formula, symmetry, theory, remark, cell volume per atom [Å³ per atom], expt.
PdTeSe, P213, GGA-PBEsol, -, 21.4, -
ReCoSr2O6, "I4/m, #87", MACE-MPA-0 (machine-learned potential), not the ground state, 12.9, volume 12.30 Å³/atom (diffraction)
InGaAl2PAs3, Amm2, MACE-MPA-0 (machine-learned potential), -, 24.2, -
NaCl-type LaSb, -, GGA-PBEsol, -, 33.6, volume 34.17 Å³/atom (diffraction)
GeS2, "P4_2/nmc, #137", PET-MAD-S 1.6+D3(BJ) (machine-learned potential), -, 22.4, GeS2 (I-42d): volume 22.88 Å³/atom (diffraction)
MoTaCN, "P3m1, #156", PET-MAD-S 1.6 (machine-learned potential), -, 10.9, -
MoW, "Cmmm, #65", GGA-PBE, -, 15.9, -
Ru4Mn8Si3Ge, "P-43m, #215", GGA-PBEsol, doubtful, 11.9, -
In5GaAs3P3, Pm, MACE-MPA-0+D3(BJ) (machine-learned potential), -, 26.3, -
SnSiO4, "P2, #3", r2SCAN+rVV10, -, 14.2, -
SnZr2Ba3O9, "P-3m1, #164", GGA-PBEsol, -, 14.4, -
fcc La, -, PET-OMat-S (machine-learned potential), -, 36.6, volume 37.03 Å³/atom (diffraction)